DFT results

At the DFT (r2SCAN) level, Rh3Sn4 (C2/m) shows a formation energy per atom of -0.41 eV/atom.
At the r2SCAN+rVV10 level, Cd3Nb6O11 (P-3m1) shows a formation energy per atom of -2.20 eV/atom.
According to DFT (r2SCAN), ordered Hg0.5Zn0.5SiP2 (I-4) has a formation energy per atom of -0.26 eV/atom.
According to r2SCAN+U, CrO2 (Pnma) has a formation energy per atom of -2.00 eV/atom. Experimentally, CrO2 (P42/mnm) has a formation enthalpy of -598 kJ/mol (298 K).
At the r2SCANh level, takedaite (Ca3(BO3)2) shows a formation energy per atom of -3.16 eV/atom. Measurements on it find a formation enthalpy of -3429.1 kJ/mol (298 K).
At the DFT (r2SCAN) level, TaV2C (Cmcm) shows a formation energy per atom of -0.42 eV/atom.
At the DFT (r2SCAN) level, NaPtGe2As (I4mm) shows a formation energy per atom of -0.34 eV/atom.
At the DFT (r2SCAN) level, DyTiSbO6 (Pna21) shows a formation energy per atom of -2.89 eV/atom.
According to r2SCAN+rVV10, La5Te5S2 (C2/m) has a formation energy per atom of -2.04 eV/atom.
According to hybrid DFT (HSE06), Tl4SiS4 (P21/c) has a formation energy per atom of -0.59 eV/atom.
At the DFT (r2SCAN) level, AuSbAs (P213) shows a formation energy per atom of -0.02 eV/atom.
According to HSE06+D3, As2Se3 (R-3m) has a formation energy per atom of -0.10 eV/atom. As measured, As2Se3 (phase not stated) has a formation enthalpy of -103 kJ/mol (single crystal, 298.15 K, uncertainty 21 kJ/mol, direct synthesis calorimetry).
At the DFT (r2SCAN) level, CaPtZn2 (Pnma) shows a formation energy per atom of -0.68 eV/atom.
At the r2SCAN+rVV10 level, Cu2HgSnS4 (I-42m) shows a formation energy per atom of -0.39 eV/atom.
At the PBE0 level, K2Ga4O7 (P-31m) shows a formation energy per atom of -1.93 eV/atom.
According to DFT (r2SCAN), BaAgSeF (P4/nmm) has a formation energy per atom of -2.28 eV/atom.
At the hybrid DFT (HSE06) level, inverse spinel Mg2SnO4 (Imma) shows a formation energy per atom of -2.33 eV/atom.
At the DFT (r2SCAN) level, MnCo3B4 (Pm) shows a formation energy per atom of -0.28 eV/atom.
According to DFT (PBEsol), BaZn2O3 (Immm) has a formation energy per atom of -1.87 eV/atom.
At the r2SCAN+rVV10 level, Ba2IrGa (R3m) shows a formation energy per atom of -0.43 eV/atom.
At the DFT (r2SCAN) level, Pt3Ge2 (Cmcm) shows a formation energy per atom of -0.43 eV/atom.
At the r2SCAN+rVV10 level, Pr3GaTe2 (C2/m) shows a formation energy per atom of -1.40 eV/atom.
At the r2SCAN+U level, Y5V2O12 (P-1) shows a formation energy per atom of -3.51 eV/atom.
According to DFT (r2SCAN), Ca2Sb2O7 (Fd-3m) has a formation energy per atom of -2.33 eV/atom.
According to DFT (r2SCAN), Ag2MgGeS4 (P-42m) has a formation energy per atom of -0.62 eV/atom.
At the hybrid DFT (HSE06) level, SnTa2O6 (C2/c) shows a formation energy per atom of -2.58 eV/atom.
At the DFT (r2SCAN) level, elpasolite Cs2AgInCl6 shows a formation energy per atom of -1.69 eV/atom.
According to DFT (r2SCAN), Ba2FeO4 (P21/c) has a formation energy per atom of -2.44 eV/atom.
According to DFT (r2SCAN), LiInMo2O8 (C2/c) has a formation energy per atom of -2.13 eV/atom.
At the rev-vdW-DF2 level, ilmenite CdSnO3 shows a formation energy per atom of -1.56 eV/atom.
According to DFT (r2SCAN), Y2Ir2Zn (Immm) has a formation energy per atom of -0.84 eV/atom.
According to PBE0, MgNb2O6 (Pbcn) has a formation energy per atom of -2.85 eV/atom. Experiment gives it a formation enthalpy of -2576 kJ/mol (powder, DSC heat of reaction of MgO with Nb2O5).